Calculated properties

r2SCAN run on rubidium-intercalated graphite (RbC8) (remark: doubtful) finished: unit-cell parameter c = 22.56 Å; vs lab value: a = 4.94, c = 22.73 Å (KC8 type, on the paper's own axes)
rev-vdW-DF2 run on WSTe (#187) (remark: doubtful) finished: unit-cell parameter c = 13.30 Å
PBEsol run on Be12Ta (I4/mmm), +3% biaxial strain in the (100) plane finished: unit-cell parameter c = 4.325 Å, D_calc = 4.056 g/cm3, average distance from each atom to its closest neighbor = 2.195 Å, shortest Ta–neighbor distance in the first coordination shell = 2.549 Å, distance from Ta to its farthest first-shell neighbor = 2.831 Å, lattice strain perpendicular to the (100) planes = -0.497 %; vs lab value: unstrained Be12Ta (I4/mmm): density 4.1 g/cm³; unstrained Be12Ta (ThMn12 type, I4/mmm): a = 7.334, c = 4.267 Å
PBEsol run on TaWN2 (P-6m2), -1.5% biaxial strain in the (10-10) plane finished: unit-cell parameter c = 5.657 Å, D_calc = 16.05 g/cm3, average distance from each atom to its closest neighbor = 2.172 Å, shortest N–neighbor distance in the first coordination shell = 2.165 Å, distance from N to its farthest first-shell neighbor = 2.201 Å, lattice strain perpendicular to the (10-10) planes = 1.061 %
PBEsol run on 4H-Ge (P63/mmc), +0.75% biaxial strain in the (10-10) plane finished: unit-cell parameter c = 13.26 Å, D_calc = 5.187 g/cm3, average distance from each atom to its closest neighbor = 2.464 Å, shortest Ge–neighbor distance in the first coordination shell = 2.464 Å, distance from Ge to its farthest first-shell neighbor = 2.492 Å, lattice strain perpendicular to the (10-10) planes = -0.384 %; vs lab value: unstrained Ge (4-layer polytype, P63/mmc): a = 3.99, c = 13.107 Å (powder X-ray diffraction refinement); unstrained Ge (Fd-3m): density 5.36 g/cm³ (298 K)
PBEsol run on Pt3Zn3Sn2 (#25), -2.4% [100] uniaxial strain (remark: doubtful) finished: unit-cell parameter c = 5.951 Å, distance from Sn to its farthest first-shell neighbor = 3.403 Å
PBEsol run on ScAlN2 (#123), -2.4% (100) biaxial strain finished: unit-cell parameter c = 4.211 Å, D_calc = 4.332 g/cm3, average distance from each atom to its closest neighbor = 2.106 Å, shortest Al–neighbor distance in the first coordination shell = 2.106 Å, distance from Al to its farthest first-shell neighbor = 2.134 Å, lattice strain perpendicular to the (100) planes = 1.085 %
PBEsol run on La2ScAlO6 (I4/m), -2% uniaxial strain along [100] finished: unit-cell parameter c = 7.891 Å, D_calc = 6.308 g/cm3, average distance from each atom to its closest neighbor = 2.025 Å, shortest O–neighbor distance in the first coordination shell = 1.892 Å, distance from O to its farthest first-shell neighbor = 2.061 Å, average Poisson strain = 0.520 %
PBEsol run on RuCo3Si4 (#146), -1.5% [1-100] uniaxial strain finished: unit-cell parameter c = 7.832 Å, D_calc = 7.255 g/cm3, average distance from each atom to its closest neighbor = 2.303 Å, shortest Ru–neighbor distance in the first coordination shell = 2.352 Å, distance from Ru to its farthest first-shell neighbor = 2.803 Å, average Poisson strain = 0.443 %
PBEsol run on Fe6PtNi (P4/mmm), -1% uniaxial strain along [100] finished: unit-cell parameter c = 6.278 Å, D_calc = 10.37 g/cm3, average distance from each atom to its closest neighbor = 2.466 Å, shortest Pt–neighbor distance in the first coordination shell = 2.545 Å, distance from Pt to its farthest first-shell neighbor = 3.139 Å, average Poisson strain = 0.429 %
r2SCAN run on KLiNb2O6 (#160), -1.6% (0001) biaxial strain (remark: doubtful) finished: unit-cell parameter c = 16.34 Å, distance from O to its farthest first-shell neighbor = 1.819 Å
r2SCAN run on rhombohedral GaF3 (remark: doubtful: two programs disagree under PBEsol) finished: unit-cell parameter c = 13.16 Å, average distance from each atom to its closest neighbor = 1.897 Å; vs lab value: a = 5.012, c = 12.99 Å (293 K, diffraction)
PBEsol run on Ba3SrSi8 (R32), +0.8% biaxial strain in the (11-20) plane finished: unit-cell parameter c = 11.61 Å, D_calc = 4.100 g/cm3, average distance from each atom to its closest neighbor = 2.714 Å, shortest Sr–neighbor distance in the first coordination shell = 3.275 Å, distance from Sr to its farthest first-shell neighbor = 3.348 Å, lattice strain perpendicular to the (11-20) planes = -0.453 %
PBE run on hexagonal MoP, +1% (10-10) biaxial strain finished: unit-cell parameter c = 3.227 Å, D_calc = 7.163 g/cm3, average distance from each atom to its closest neighbor = 2.467 Å, shortest Mo–neighbor distance in the first coordination shell = 2.467 Å, distance from Mo to its farthest first-shell neighbor = 2.475 Å, lattice strain perpendicular to the (10-10) planes = -0.777 %; vs lab value: unstrained MoP (P-6m2): density 7.34 g/cm³; unstrained MoP (WC type, P-6m2): a = 3.23, c = 3.2 Å
PBE run on tetragonal CeVO4 (#141), +0.8% (100) biaxial strain finished: unit-cell parameter c = 6.527 Å, D_calc = 4.759 g/cm3, average distance from each atom to its closest neighbor = 1.849 Å, shortest Ce–neighbor distance in the first coordination shell = 2.396 Å, distance from Ce to its farthest first-shell neighbor = 2.536 Å, lattice strain perpendicular to the (100) planes = -0.412 %; vs lab value: unstrained CeVO4 (I41/amd): a = 7.399, c = 6.496 Å (300 K, powder XRD); unstrained CeVO4 (wakefieldite, zircon type, I41/amd): density 4.8 g/cm³ (calculated from X-ray cell, natural mineral with small Pb content)
PBEsol run on 4H-ZnS (P63mc), +0.8% biaxial strain in the (10-10) plane finished: unit-cell parameter c = 12.48 Å, D_calc = 4.178 g/cm3, average distance from each atom to its closest neighbor = 2.321 Å, shortest Zn–neighbor distance in the first coordination shell = 2.321 Å, distance from Zn to its farthest first-shell neighbor = 2.333 Å, lattice strain perpendicular to the (10-10) planes = -0.674 %; vs lab value: unstrained ZnS (4H, P63mc): a = 3.81, c = 12.45 Å; unstrained ZnS (phase not stated): density 4.08 g/cm³ (CVD material)
PBEsol run on KLaTe2 (#166), -1% [1-100] uniaxial strain finished: unit-cell parameter c = 24.26 Å, D_calc = 4.810 g/cm3, average distance from each atom to its closest neighbor = 3.273 Å, shortest K–neighbor distance in the first coordination shell = 3.501 Å, distance from K to its farthest first-shell neighbor = 3.507 Å, average Poisson strain = 0.305 %; vs lab value: unstrained KLaTe2 (R-3m): a = 4.666, c = 24.411 Å (diffraction)
PBE+D3(BJ) run on W2SSe3 (#187), -1% [11-20] uniaxial strain finished: unit-cell parameter c = 25.30 Å, D_calc = 9.225 g/cm3, average distance from each atom to its closest neighbor = 2.490 Å, shortest S–neighbor distance in the first coordination shell = 2.415 Å, distance from S to its farthest first-shell neighbor = 2.422 Å, average Poisson strain = 0.157 %
PBEsol run on YSc2N3 (#164), +2% (10-10) biaxial strain finished: unit-cell parameter c = 8.134 Å, D_calc = 4.861 g/cm3, average distance from each atom to its closest neighbor = 2.283 Å, shortest Y–neighbor distance in the first coordination shell = 2.374 Å, distance from Y to its farthest first-shell neighbor = 2.396 Å, lattice strain perpendicular to the (10-10) planes = -0.982 %
LDA run on Ta2NbN3 (#155), +1.6% (10-10) biaxial strain finished: unit-cell parameter c = 8.693 Å, D_calc = 12.80 g/cm3, average distance from each atom to its closest neighbor = 2.216 Å, shortest Nb–neighbor distance in the first coordination shell = 2.224 Å, distance from Nb to its farthest first-shell neighbor = 2.244 Å, lattice strain perpendicular to the (10-10) planes = -0.899 %
rVV10 run on NiBN2 (#187) (remark: doubtful) finished: unit-cell parameter c = 6.613 Å
PBEsol run on SiO2 (#141) (remark: doubtful) finished: unit-cell parameter c = 8.496 Å
PBE+D3(BJ) run on CuZnS2 (#187) (remark: doubtful) finished: unit-cell parameter c = 17.65 Å
PBE run on Na4Cl3Br (#139), +1.5% (100) biaxial strain finished: unit-cell parameter c = 11.71 Å, D_calc = 2.343 g/cm3, average distance from each atom to its closest neighbor = 2.857 Å, shortest Cl–neighbor distance in the first coordination shell = 2.835 Å, distance from Cl to its farthest first-shell neighbor = 2.936 Å, lattice strain perpendicular to the (100) planes = -0.720 %
r2SCAN run on rutile GeO2 (P42/mnm), -1% biaxial strain in the (100) plane finished: unit-cell parameter c = 2.849 Å, D_calc = 6.253 g/cm3, average distance from each atom to its closest neighbor = 1.872 Å, shortest Ge–neighbor distance in the first coordination shell = 1.872 Å, distance from Ge to its farthest first-shell neighbor = 1.910 Å, lattice strain perpendicular to the (100) planes = 1.105 %; vs lab value: unstrained GeO2 (P42/mnm): a = 4.395, c = 2.86 Å (X-ray diffraction); unstrained GeO2 (rutile, P42/mnm): density 6.26 g/cm³ (X-ray)
PBEsol run on La2PtTiO6 (#123), 6 GPa (remark: doubtful) finished: unit-cell parameter c = 7.571 Å
PBEsol run on Ag2In4Sn (#107), +0.8% (100) biaxial strain finished: unit-cell parameter c = 31.22 Å, D_calc = 8.218 g/cm3, average distance from each atom to its closest neighbor = 3.017 Å, shortest Ag–neighbor distance in the first coordination shell = 2.842 Å, distance from Ag to its farthest first-shell neighbor = 3.609 Å, lattice strain perpendicular to the (100) planes = -1.019 %
PBE run on RbMnTe2 (#119), +3% (100) biaxial strain finished: unit-cell parameter c = 15.25 Å, D_calc = 4.490 g/cm3, average distance from each atom to its closest neighbor = 2.951 Å, shortest Te–neighbor distance in the first coordination shell = 2.645 Å, distance from Te to its farthest first-shell neighbor = 2.663 Å, lattice strain perpendicular to the (100) planes = -2.273 %; vs lab value: unstrained RbMnTe2 (I-4m2): a = 4.539, c = 15.055 Å (single crystal, single-crystal X-ray diffraction)
PBEsol run on delafossite CuLaO2 (R-3m) (remark: doubtful) finished: unit-cell parameter c = 16.81 Å; vs lab value: a = 3.833, c = 17.092 Å (delafossite)
PBEsol run on AlB2-type YB2 (#191), -3% [11-20] uniaxial strain finished: unit-cell parameter c = 3.848 Å, D_calc = 5.285 g/cm3, average distance from each atom to its closest neighbor = 2.118 Å, shortest Y–neighbor distance in the first coordination shell = 2.671 Å, distance from Y to its farthest first-shell neighbor = 2.695 Å, average Poisson strain = 0.460 %; vs lab value: unstrained YB2 (AlB2 type, P6/mmm): density 5.05 g/cm³ (calculated from lattice parameters); unstrained YB2 (hexagonal, P6/mmm): a = 3.298, c = 3.843 Å
PBEsol run on wurtzite GaAs, -2% (10-10) biaxial strain finished: unit-cell parameter c = 6.443 Å, D_calc = 5.458 g/cm3, average distance from each atom to its closest neighbor = 2.423 Å, shortest Ga–neighbor distance in the first coordination shell = 2.423 Å, distance from Ga to its farthest first-shell neighbor = 2.440 Å, lattice strain perpendicular to the (10-10) planes = 1.188 %; vs lab value: unstrained GaAs (P63mc): a = 3.989, c = 6.564 Å (powder); unstrained GaAs (zincblende, F-43m): density 5.32 g/cm³ (300 K)
PBEsol run on AgCuS (#129), +1.2% (100) biaxial strain finished: unit-cell parameter c = 6.077 Å, D_calc = 7.313 g/cm3, average distance from each atom to its closest neighbor = 2.461 Å, shortest Ag–neighbor distance in the first coordination shell = 2.576 Å, distance from Ag to its farthest first-shell neighbor = 2.852 Å, lattice strain perpendicular to the (100) planes = -1.586 %; vs lab value: unstrained AgCuS (stromeyerite, Cmcm): density 6.26 g/cm³ (from X-ray cell)